Computed values

Ca6Se3O2 [#12], +1% biaxial strain in the (001) plane / evGW@r²SCAN / calculated Eg^dir: 2.118 eV
Sr2SiF8 [#12], +3% uniaxial strain along [001], other dimensions held / LDA / E(ε) − E(0): 5.765 meV per atom / uniaxial stress (+ tensile, − compressive): 4.393 GPa
Co4Rh [#87], +2% biaxial strain in the (001) plane / r²SCAN (remark: doubtful: two programs disagree under PBEsol) / mean in-plane stress σ∥ (positive = tensile): 3.454 GPa
Hf2WNi [#123], on the lattice of Ti2WNi / HSEsol / minimum optical phonon frequency ω_min at the Γ point (imaginary modes negative): 106.7 1/cm
MgTaAu2 [P4/mmm] / PBEsol / E_f: -0.3 eV per atom
Li5Br4F [#166] / PET-MAD-S 1.6 (machine-learned potential) / minimum optical phonon frequency ω_min at the Γ point (imaginary modes negative): -185.7 1/cm
Hf2Zr2C [#164] / mBEEF / E_f: -0.4 eV per atom
indium(III) antimonide-IV [#63], +1.2% uniaxial strain along [001] / PBEsol / volume: 27 Å³/atom; vs experimental value: unstrained InSb (F-43m): volume 34.12 Å³/atom (diffraction)